Formula, Space group, System, Method, Remark, Result, experiment
trigonal SnSi5, P3m1, -1.2% (0001) biaxial strain, LDA, -, V/N 21.2 Å^3/atom, -
trigonal Ga2Al4SbAs5, P3m1, -, HSE06, -, theoretical Eg^dir 0.735 eV, -
monoclinic PdNiGe2, P21/m, +1.5% (010) biaxial strain, PBE, -, DOS within ~0.2 eV of EF 0.357 states/eV per atom; E_strain 1.798 meV per atom; mean biaxial stress (tension positive) 1.052 GPa, -
MnFePt2, I-4m2, -1% uniaxial strain along [001], PBE, -, V/N 14.2 Å^3/atom, -
zinc-blende gallium(III) nitride, F-43m, +1% (110) biaxial strain, r²SCAN+D4, -, V/N 11.5 Å^3/atom, unstrained GaN (P63mc): volume 11.52 Å³/atom (diffraction)
rhombohedral Pb2SnMg2S5, R3m, -, PET-MAD-S 1.6 (machine-learned potential), -, arithmetic mean of the Voigt and Reuss shear moduli 34.12 GPa; Hill-averaged Young's modulus 86.47 GPa; C11 97.70 GPa; C12 37.71 GPa; C13 44.64 GPa; C33 109.5 GPa, -
cubic Ti3CoSi8, Pm-3m, keeping the CoNi3Si8 lattice, revPBE, -, DOS within ~0.4 eV of EF 0.564 states/eV per atom, -
cubic BaSrHfPbO6, F-43m, -, PBE, -, theoretical Eg^dir 2.525 eV, -
rubidium fluoride, -, ultrathin sheet, PBEsol, -, electron band mass 0.80 m0, -
orthorhombic dipotassium trisulfide, Cmc21, -3% (001) biaxial strain, HSE06@PBE, -, theoretical Eg^dir 2.297 eV, -
cubic lanthanum(III) oxide, Ia-3, -, SevenNet-l3i5 (machine-learned potential), -, enthalpy of formation -3.47 eV per atom, La2O3 (P-3m1): formation enthalpy -447.3 kcal/mol
monoclinic SiGe5N8, Pm, uniaxially strained by -0.75% along [001], r2SCAN, -, largest N–ligand distance in the first coordination shell 1.866 Å; average strain perpendicular to the loading direction 0.222 %, -
In7AlN8, Pm, "+1% biaxial strain in the (001) plane, other dimensions held", GFN1-xTB (tight binding), -, E_strain 1.848 meV per atom; mean biaxial stress (tension positive) 1.722 GPa, -
trigonal MgZn3O4, P3m1, -1.2% (11-20) biaxial strain, PET-OMat-S (machine-learned potential), -, lowest optical phonon frequency at Γ (imaginary shown as negative) 73.30 cm^-1, -
trigonal In2GaSb3, P3m1, -, SevenNet-l3i5 (machine-learned potential), -, arithmetic mean of the Voigt and Reuss shear moduli 13.73 GPa; Hill-averaged Young's modulus 36.40 GPa; C11 56.63 GPa; C12 26.95 GPa; C13 22.83 GPa; C33 54.15 GPa, -
orthorhombic barium ruthenium trioxide, Imma, keeping the SrRuO3 lattice, PBE, -, DOS within ~0.4 eV of EF 0.598 states/eV per atom; DOS spin polarization near EF -2.65 %; largest atomic spin magnetic moment 0.788 μB, -
Sr2CuWO6, Fm-3m, -, SCAN, -, net magnetization 0.10 Bohr magnetons per atom, -
ZrS2, P42/nmc, -, LDA, -, V/N 19.6 Å^3/atom, -
tetragonal Ba2PNbO6, P4/mmm, -, PBEsol, doubtful: it includes the strain energy of another functional's geometry, enthalpy of formation -2.46 eV per atom, -
monoclinic GeSi3O8, C2/m, -0.75% (100) biaxial strain, LDA, -, electron band mass 0.53 m0, -
tetragonal Cr2Ni3Zn, P4/mmm, -, PBE, doubtful, largest atomic spin magnetic moment 0.000 μB, -
tetragonal TlLiI2, P4/mmm, -, LDA, without LO-TO splitting, ω_max(Γ) 168 cm^-1, -
trigonal MgHg2Zn5Te8, P3m1, -, PET-MAD-S 1.6 (machine-learned potential), -, V/N 30.8 Å^3/atom, -
orthorhombic Zr2O3Se, Pmm2, -, HSE06@PBE, -, theoretical Eg^dir 2.892 eV, -